DFT results

Formula  Symmetry  Method  Remark  Result  experimental value
(10-11) ZrBe<sub>2</sub> surface  P6/mmm  r2SCAN meta-GGA  -  surface energy 1.86 J/m²  -
CsInF<sub>4</sub>  Cmcm  r2SCAN meta-GGA  -  net magnetic moment 0.00 μB per atom  -
Tl<sub>3</sub>NbS<sub>4</sub>  I-43m  HSE06 hybrid DFT  -  computed least direct gap 3.13 eV  band gap = 2.58 eV
WS2, doped with 10^20.61 cm⁻³ Nb, grown at 1100 °C with anion share 0.9  -  Ours   (r²SCAN)  in holes, at the solubility limit  log10 of the doping limit per cm³ 20.87  -
crystal of SnS grown at anion share 1 and a temperature of 400 °C, with thallium doping of 10^18.72 per cm³  -  HSE (33% exact exchange) defect energies in mass action  -  log10 of the holes per cm³ 18.86; log10 of the compensating charge per cm³ 13.65; supersaturation -0.163 eV  -
BaSrAuGa  F-43m  r²SCAN+rVV10  -  net magnetic moment 0.00 μB per atom  -
K<sub>2</sub>CdI<sub>2</sub>F<sub>2</sub>  I4/mmm  r²SCAN, averaged at 300 K  -  mean hole mass 2.44 mₑ  -
CuTaN<sub>2</sub>  P6<sub>3</sub>/mmc  r²SCAN+rVV10  -  net magnetic moment 0.00 μB per atom  -
(10-12) YbCuBi surface  P6<sub>3</sub>mc  r²SCAN+rVV10  -  surface energy 0.90 J/m²  -
LiIn(CO3)2  R-3  r2SCAN meta-GGA  -  formation energy -1.75 eV per atom  -
ordered Sr<sub>0.5</sub>Ca<sub>0.5</sub>ZnF<sub>4</sub>  I-4  r²SCAN+rVV10  -  density 4.28 g/cm³; energy above competing phases 23 meV/atom; cohesive energy 4.65 eV/atom  -
NaMgScBr<sub>6</sub>  C2  r²SCAN+rVV10  -  density 3.74 g/cm³; energy above competing phases 8 meV/atom; cohesive energy 3.61 eV/atom  -
(105) Pt<sub>5</sub>Si surface  I4/mcm  r2SCAN meta-GGA  -  surface energy 1.68 J/m²  -
20-micron film of diamond-structure carbon containing 2 × 10¹⁵ dopants per cm³  -  PBE electron-phonon scattering with PBE bands corrected to HSE06, in an energy-diffusion equation  -  electrons' drift velocity at breakdown 1.79 10⁷ cm/s  -
Se impurity in Al<sub>18</sub>Ga<sub>28</sub>B<sub>2</sub>N<sub>48</sub> strained by −1%  -  HSE (32% exact exchange)  -  energy over the unstrained binaries 93 meV per cation  -
(102) SrRhGe surface  Pnma  r2SCAN meta-GGA  -  surface energy 0.76 J/m²  -
(100) AcPt<sub>2</sub>Pb<sub>2</sub> surface  P4/nmm  r2SCAN meta-GGA  -  work function 3.55 eV  -
Fe<sub>2</sub>PbAs<sub>2</sub>  Pm  r2SCAN meta-GGA  -  density 7.75 g/cm³; cohesive energy 3.60 eV/atom  -
ordered Cs<sub>0.75</sub>Rb<sub>0.25</sub>H  Im-3m  r²SCAN+rVV10  -  formation energy -0.28 eV per atom  -
HfGeN<sub>2</sub>  R3m  r²SCAN+rVV10  -  volume 14.1 Å³ per atom  -
MgPt<sub>6</sub>Ag  Fm-3m  DFT (PBE)  -  volume 15.8 Å³ per atom  -
(10-11) BaSi<sub>2</sub> surface  P6/mmm  r²SCAN+rVV10  -  work function 3.14 eV  -
trigonal YOF  -  HSE06 hybrid DFT  -  computed band gap 6.64 eV  band gap = 7.2 eV (powder)
(10-13) BaAgGe surface  P6<sub>3</sub>/mmc  DFT (PBE)  -  surface energy 0.60 J/m²  -
(110) L21 ThAu<sub>2</sub>In surface  -  DFT (PBE)  -  surface energy 0.92 J/m²  -
alpha-Sr<sub>3</sub>(PO<sub>4</sub>)<sub>2</sub>  -  an estimate of Ce³⁺'s light (PBEsol ΔSCF and a learned potential's force constants, scaled to measurement)  -  estimated energy of Ce³⁺'s 5d-4f emission 4.32 eV  -
Ca<sub>2</sub>ScNbSb<sub>2</sub>  P-4m2  r²SCAN+rVV10  -  formation energy -0.80 eV per atom  -
YHfPt2  Pmmn  r²SCAN+rVV10  -  volume 20.1 Å³ per atom  -
Si(001) slab with 1 extra C, 2 extra H and 2 missing Si (model 945867)  -  r2SCAN meta-GGA  -  energy from the start -0.71 eV  -
(010) LaBi<sub>3</sub>O<sub>4</sub>I<sub>4</sub> surface  Amm2  band alignment (HSE06, as a correction to r²SCAN+rVV10)  -  limiting barrier from InP by HSE06 0.53 eV; barrier for electrons from InP by HSE06 0.53 eV; barrier for holes from InP by HSE06 0.54 eV  -
Cs3Hg2F7  I4/mmm  an optimally tuned hybrid (PBE-based, with a spin-orbit correction)  -  computed excess of the least direct gap over the band gap, by the optimally tuned hybrid 1.66 eV  -
Ba<sub>4</sub>Ir<sub>3</sub>Ga  P-3m1  r2SCAN meta-GGA  -  net magnetic moment 0.00 μB per atom  -